potassium lanthanum titanium oxide KLaTi2O6 in Amm2, orthorhombic by PBEsol → lattice constant a 7.792 Å, lattice constant b 5.489 Å, lattice constant c 5.489 Å, density 5.230 g/cm³, mean distance to the nearest neighbour 2.078 Å
TaNb2CN2 in Immm, orthorhombic, -1.5% biaxial strain parallel to (001) by PBEsol → lattice constant a 3.071 Å, lattice constant b 4.332 Å, lattice constant c 9.470 Å, density 10.72 g/cm³, mean distance to the nearest neighbour 2.162 Å, shortest distance from Ta to its first shell of neighbours 2.166 Å
strontium cerate (SrCeO3) in P3m1, trigonal, -1% biaxial strain parallel to (0001) by PBE → lattice constant a 3.823 Å, lattice constant c 6.146 Å, density 5.885 g/cm³, mean distance to the nearest neighbour 2.304 Å, shortest distance from Ce to its first shell of neighbours 2.157 Å, longest distance from Ce to its first shell of neighbours 2.554 Å; vs experimental value: unstrained SrCeO3 (monoclinic perovskite): density = 5.765 g/cm³ (theoretical density)
B2 YRh by PBE → lattice constant a 3.434 Å, density 7.865 g/cm³, mean distance to the nearest neighbour 2.974 Å, shortest distance from Y to its first shell of neighbours 2.974 Å, longest distance from Y to its first shell of neighbours 2.974 Å; vs experimental value: a = 3.41 Å (CsCl type, 298 K)
CaAgO2 in Cmme, -2.4% uniaxial strain along [001] by PBEsol → lattice constant a 6.886 Å, lattice constant b 9.075 Å, lattice constant c 3.312 Å, density 5.775 g/cm³, mean distance to the nearest neighbour 2.192 Å, shortest distance from Ag to its first shell of neighbours 2.092 Å
tungsten molybdenum silicide WMo2Si6 in C222, orthorhombic, +1.5% biaxial strain parallel to (010) by PBEsol → lattice constant a 4.648 Å, lattice constant b 7.872 Å, lattice constant c 6.680 Å, density 7.396 g/cm³, mean distance to the nearest neighbour 2.581 Å, shortest distance from W to its first shell of neighbours 2.606 Å
ordered Hf0.5Zr0.5O2 in I4_1/a, tetragonal, uniaxial [001] strain of +1.2% by PBEsol → lattice constant a 5.042 Å, lattice constant c 10.43 Å, density 8.360 g/cm³, mean distance to the nearest neighbour 2.054 Å, shortest distance from Zr to its first shell of neighbours 2.074 Å, longest distance from Zr to its first shell of neighbours 2.074 Å
RhNiAl2 intermetallic in P4/mmm, tetragonal by PBE → lattice constant a 2.961 Å, lattice constant c 5.871 Å, density 6.956 g/cm³, mean distance to the nearest neighbour 2.540 Å
bismuth ruthenium iron oxide Bi2RuFeO6 in R3, rhombohedral by PBE → lattice constant a 5.661 Å, lattice constant c 13.89 Å, density 8.671 g/cm³, mean distance to the nearest neighbour 2.089 Å
nickel gallium silicide Ni3Ga9Si in P6_3/mmc, hexagonal by PBE → lattice constant a 7.626 Å, lattice constant c 7.864 Å
spinel cadmium chromium selenide, uniaxial [111] strain of -2% by PBE → lattice constant a 10.84 Å, density 5.557 g/cm³, mean distance to the nearest neighbour 2.561 Å, shortest distance from Se to its first shell of neighbours 2.546 Å, longest distance from Se to its first shell of neighbours 2.642 Å, mean transverse strain 0.590 %; vs experimental value: unstrained CdCr2Se4 (spinel, Fd-3m): a = 10.755 Å, density = 5.675 g/cm³ (298 K)
In2SbBi in R3m, rhombohedral by PBEsol → lattice constant a 4.682 Å, lattice constant c 22.92 Å, density 6.414 g/cm³, mean distance to the nearest neighbour 2.849 Å, shortest distance from Bi to its first shell of neighbours 2.884 Å, longest distance from Bi to its first shell of neighbours 2.904 Å
Ti5Nb2C3N4 in R3m, rhombohedral, pressure: 16 GPa by PBE → lattice constant a 3.006 Å, lattice constant c 51.89 Å, density 6.344 g/cm³, mean distance to the nearest neighbour 2.116 Å, shortest distance from N to its first shell of neighbours 2.075 Å, longest distance from N to its first shell of neighbours 2.197 Å
cadmium mercury beryllium sulfide CdHgBe2S4 in P3m1, trigonal, uniaxial [0001] strain of +0.75% by PBEsol → lattice constant a 3.720 Å, lattice constant c 12.85 Å, density 4.953 g/cm³, mean distance to the nearest neighbour 2.235 Å, shortest distance from Cd to its first shell of neighbours 2.466 Å, longest distance from Cd to its first shell of neighbours 2.485 Å
Al2CS in R3m, rhombohedral, -1.2% biaxial strain parallel to (0001) by PBE → lattice constant a 3.415 Å, lattice constant c 18.33 Å, density 2.638 g/cm³, mean distance to the nearest neighbour 2.035 Å, shortest distance from S to its first shell of neighbours 2.310 Å, longest distance from S to its first shell of neighbours 2.628 Å
magnesium indium aluminum oxide MgInAlO4 in R3m, rhombohedral, uniaxial [1-100] strain of -1% by PBEsol → lattice constant a 3.263 Å, lattice constant c 25.23 Å, density 4.892 g/cm³, mean distance to the nearest neighbour 1.941 Å, shortest distance from O to its first shell of neighbours 1.861 Å, longest distance from O to its first shell of neighbours 2.180 Å
NbMo3N4 in C2/m, -0.5% biaxial strain in the (010) plane by PBE → lattice constant a 12.43 Å, lattice constant b 2.888 Å, lattice constant c 9.928 Å, density 8.883 g/cm³, mean distance to the nearest neighbour 2.171 Å, shortest distance from Mo to its first shell of neighbours 2.164 Å
CoNiCuSn intermetallic in P2_1/m, monoclinic, uniaxial [001] strain of -0.75% by PBE → lattice constant a 4.733 Å, lattice constant b 4.281 Å, lattice constant c 5.310 Å, density 9.260 g/cm³, mean distance to the nearest neighbour 2.567 Å, shortest distance from Ni to its first shell of neighbours 2.546 Å
rubidium nickel chloride (RbNiCl3) in P6_3/mmc, hexagonal by r2SCAN → lattice constant a 6.968 Å, lattice constant c 5.884 Å, density 3.362 g/cm³, mean distance to the nearest neighbour 2.619 Å, shortest distance from Ni to its first shell of neighbours 2.402 Å, longest distance from Ni to its first shell of neighbours 2.402 Å; vs experimental value: a = 6.95, c = 5.9 Å (298 K)
ordered W0.75Mo0.25O3 in Cm, monoclinic, pressure: 5 GPa by r2SCAN → lattice constant a 10.64 Å, lattice constant b 10.65 Å, lattice constant c 3.857 Å, density 6.383 g/cm³
cobalt platinum nickel silicide CoPt2NiSi4 in Pm, monoclinic by PBEsol → lattice constant a 5.311 Å, lattice constant b 3.404 Å, lattice constant c 5.835 Å, density 9.763 g/cm³, mean distance to the nearest neighbour 2.306 Å, β of the conventional cell 90.14 °
La2NClI2 in P-4m2, tetragonal by PBEsol → lattice constant a 4.914 Å, lattice constant c 7.010 Å, density 5.701 g/cm³, mean distance to the nearest neighbour 2.946 Å
MnFe2Co intermetallic in Immm, orthorhombic by PBEsol → lattice constant a 2.779 Å, lattice constant b 3.943 Å, lattice constant c 7.911 Å, density 8.640 g/cm³, mean distance to the nearest neighbour 2.412 Å
Pb6SnS7 in R-3m, at 4.5 GPa by PBE → lattice constant a 4.130 Å, lattice constant c 70.84 Å, density 7.553 g/cm³, mean distance to the nearest neighbour 2.914 Å, shortest distance from Pb to its first shell of neighbours 2.927 Å, longest distance from Pb to its first shell of neighbours 2.936 Å
GeSi2N4 in Pm, at 20 GPa by PBE → lattice constant a 7.538 Å, lattice constant b 2.915 Å, lattice constant c 7.626 Å, density 4.215 g/cm³, mean distance to the nearest neighbour 1.722 Å, shortest distance from Si to its first shell of neighbours 1.694 Å
molybdenum rhenium sulfide MoReS4 in P-6m2, hexagonal, pressure: 1 GPa by rev-vdW-DF2 → lattice constant a 3.153 Å, lattice constant c 12.02 Å, density 6.582 g/cm³, mean distance to the nearest neighbour 2.406 Å, shortest distance from Mo to its first shell of neighbours 2.407 Å, longest distance from Mo to its first shell of neighbours 2.407 Å
In4Ga2P3As3 in Cm, monoclinic by LDA → lattice constant a 17.88 Å, lattice constant b 4.088 Å, lattice constant c 8.181 Å, density 5.227 g/cm³, mean distance to the nearest neighbour 2.466 Å, β of the conventional cell 103.2 °
ordered In0.4Ga0.6N in R3m, rhombohedral by PBEsol → lattice constant a 3.313 Å, lattice constant c 40.97 Å, density 6.508 g/cm³, mean distance to the nearest neighbour 1.991 Å, shortest distance from Ga to its first shell of neighbours 1.917 Å, longest distance from Ga to its first shell of neighbours 2.009 Å
strontium zinc antimonide SrZn2Sb2 in P-3m1, trigonal, pressure: 4 GPa by PBEsol → lattice constant a 4.378 Å, lattice constant c 7.386 Å, density 6.256 g/cm³, mean distance to the nearest neighbour 2.746 Å, shortest distance from Zn to its first shell of neighbours 2.632 Å, longest distance from Zn to its first shell of neighbours 2.714 Å; vs experimental value: SrZn2Sb2 (P-3m1) at ambient pressure: a = 4.503, c = 7.721 Å (polycrystal)
ordered Sn0.5Ge0.25Si0.25 in P3m1, trigonal, uniaxial [0001] strain of +2% by PBE → lattice constant a 4.265 Å, lattice constant c 7.387 Å, density 4.825 g/cm³, mean distance to the nearest neighbour 2.626 Å, shortest distance from Ge to its first shell of neighbours 2.565 Å, longest distance from Ge to its first shell of neighbours 2.723 Å
molybdenum hafnium carbide MoHf2C3 in P6_3mc, hexagonal by PBEsol → lattice constant a 3.561 Å, lattice constant c 15.61 Å, density 9.472 g/cm³, mean distance to the nearest neighbour 2.055 Å, shortest distance from Hf to its first shell of neighbours 2.117 Å, longest distance from Hf to its first shell of neighbours 2.300 Å
InGa2P3 in I-4m2 by PBEsol → lattice constant a 3.941 Å, lattice constant c 16.82 Å, density 4.412 g/cm³, mean distance to the nearest neighbour 2.395 Å